formula, space group, case, functional, remark, result, measured
trigonal W2V2Se3Te5, P3m1, spin-restricted, LAK, -, theoretical energy gap 0.00 eV, -
rhombohedral Zr3Si3N8, R3, -, PBE, -, hole eff. mass (directional harmonic avg.) 1.981 mₑ, -
β-PbO2, P42/mnm, "-3% uniaxial strain along [001], other dimensions held", PBE, -, mean nearest-neighbor separation 2.172 Å; minimum first-shell distance around O 2.172 Å; first-shell O bond distance (max.) 2.206 Å, -
tetragonal Co2GaAl, P4/mmm, -, PBE, -, DOS within ~0.2 eV of EF 0.561 states/eV per atom; mean magnitude of the group velocity on the Fermi surface 2.417 10⁵ m/s, -
trigonal Sn3V2S2Se8, P3m1, -, revTPSS, -, magnetic moment per atom 0.15 μB per atom, -
hexagonal BaH2, -, -, PBE0@PBE, -, theoretical minimum direct band gap 4.405 eV, -
monoclinic CsRb4, C2/m, -, PET-OMAD-S (machine-learned potential), -, formation enthalpy 0.00 eV/atom, -
zincblende BN, -, uniaxial [110] strain of +2.4%, r²SCAN, without LO-TO splitting, highest Γ-point phonon frequency 1051 cm⁻¹, "unstrained BN (zinc blende, F-43m): highest zone-centre phonon = 1055 cm⁻¹ (UV Raman)"
monoclinic Pb3Hg2Te5, C2/m, "biaxial ε∥ = -1.2%, (100) plane", r²SCAN, -, DOS within ~0.2 eV of EF 0.238 states/eV per atom, -
4H-Cu, P63/mmc, +1.5% uniaxial strain along [11-20], PET-OMat-S (machine-learned potential), -, atomic volume 11.8 Å³/atom, unstrained Cu (Fm-3m): volume = 11.81 Å³/atom (diffraction)
monoclinic SnGe2Si3N8, Pm, under 10 GPa pressure, r²SCAN, -, effective mass of electrons 0.41 mₑ, -
rhombohedral PtAgCu2, R-3m, uniaxial [0001] strain of -0.8%, PBE, -, DOS within ~0.2 eV of EF 0.375 states/eV per atom; longitudinal stress in uniaxial tension (+) or compression (−) -1.516 GPa, -
tetragonal ZnSnO2, P4/nmm, -, PBE+D3(BJ), -, atomic volume 14.8 Å³/atom, -
monoclinic SnSi5C6, C2, under 5 GPa pressure, LDA, -, hole eff. mass (directional harmonic avg.) 0.546 mₑ, -
rhombohedral SrCN2, R-3m, -, PBEsol, -, D_calc 5.203 g cm⁻³; mean nearest-neighbor separation 2.064 Å; lattice parameter a 2.971 Å; unit-cell edge length c 15.98 Å; average distance from the C site to its 6 nearest neighbors 1.926 Å, -
orthorhombic SnSiO4, Cmmm, "under biaxial strain of +2% in the (001) plane, other dimensions fixed", SevenNet-0 (machine-learned potential), -, strain energy per atom 12.32 meV atom⁻¹; half-trace of the in-plane stress tensor (compression negative) 9.102 GPa, -